Calculated properties

TiRhAuSn (F-43m) by r2SCAN meta-GGA => ΔHf -0.39 eV atom⁻¹
Sr2FeWO6 (Fm-3m), spins ferromagnetic by LDA+U (remark: doubtful) => cell volume per atom 11.9 Å^3/atom; vs experimental value: Sr2FeWO6 (P21/c): volume = 12.57 Å³/atom (diffraction)